Computed values

According to PET-OMat-S (machine-learned potential), VMnFeMg in P4/nmm, tetragonal has a mean atomic volume of 14.0 Å3/atom.

At the PET-OMat-S+D3(BJ) (machine-learned potential) level, Al5Sb3Te3 in Pmm2 (+0.5% biaxial strain in the (001) plane) shows a mean atomic volume of 30.4 Å3/atom.

At the HSE level, Mg2InSbN4 in Pmn21 shows a mean atomic volume of 13.9 Å3/atom.

At the HSE level, Sc4Co2NiZn in R-3m, rhombohedral shows a mean atomic volume of 16.0 Å3/atom.

According to SevenNet-l3i5+D3(BJ) (machine-learned potential), C12H12N2Te2 in P-1 (at 3 GPa) has a mean atomic volume of 9.3 Å3/atom.

According to r²SCAN, Zr2NbSi2 in P4/mbm, tetragonal (ε_[110] = -3.6%, uniaxial) has a mean atomic volume of 17.5 Å3/atom.

At the HSE06+D3(BJ) level, C4H8N10S8 in P-1 shows a mean atomic volume of 13.5 Å3/atom.

At the MACE-MPA-0 (machine-learned potential) level, FeRhPt in P4/nmm, tetragonal shows a mean atomic volume of 14.2 Å3/atom.

According to r²SCAN, L1₁-ordered PtCu (+0.8% (10-10) biaxial strain) has a mean atomic volume of 13.8 Å3/atom.

According to PET-OMat-S (machine-learned potential), Cd5Se2Te3 in Immm, orthorhombic has a mean atomic volume of 26.8 Å3/atom.

At the PET-OMAD-S (machine-learned potential) level, La2Cu2Au3 in C2/m (at 1 GPa) shows a mean atomic volume of 19.9 Å3/atom.

At the GGA-PBEsol level, Ag3HfF7 in Cm (-2.4% uniaxial strain along [100]) shows a mean atomic volume of 14.5 Å3/atom.

As measured, unstrained Nb3Au (Pm-3n) has a volume of 17.73 Å³/atom (diffraction). At the MACE-MPA-0 (machine-learned potential) level, Nb3Au in Pm-3n, cubic (-3% (111) biaxial strain) shows a mean atomic volume of 17.3 Å3/atom.

According to PET-OMat-S (machine-learned potential), Hf4C2AsS in P-6m2, hexagonal (ε_[0001] = -0.5%, uniaxial) has a mean atomic volume of 15.4 Å3/atom.

According to HISS+SOC, FeSi-type PdAl has a mean atomic volume of 14.3 Å3/atom.

At the GGA-PBEsol level, Sr3V2Se7 in I4/mmm, tetragonal shows a mean atomic volume of 24.5 Å3/atom.

According to HSE, CuCN in P6mm (-1.2% biaxial strain in the (11-20) plane) has a mean atomic volume of 18.3 Å3/atom.

According to vdW-DF3-opt1, Cd3Zn2S3Te2 in I-4m2, tetragonal has a mean atomic volume of 26.2 Å3/atom.

Experiment gives Li2CrCl4 (C2/c) a volume of 20.39 Å³/atom (diffraction). At the GGA-PBEsol level, Li2CrCl4 in C2/m, monoclinic shows a mean atomic volume of 18.9 Å3/atom.

According to SevenNet-0 (machine-learned potential), BaFe2Ga5 in Immm, orthorhombic has a mean atomic volume of 19.4 Å3/atom.

At the HSEsol level, NbRu5Al4 in P4/mmm, tetragonal shows a mean atomic volume of 13.5 Å3/atom.

According to PET-OMat-S (machine-learned potential), TiCrIrZn in F-43m (-2% uniaxial strain along [001]) has a mean atomic volume of 14.3 Å3/atom.

According to BLYP, Cs2ScBr5 in P4/mmm, tetragonal has a mean atomic volume of 47.1 Å3/atom.

In experiments on unstrained Nb3Ir (Pm-3n), the volume is 16.89 Å³/atom (diffraction). At the GGA-PBEsol level, A15 Nb3Ir (ε_[111] = -0.5%, uniaxial) shows a mean atomic volume of 16.6 Å3/atom.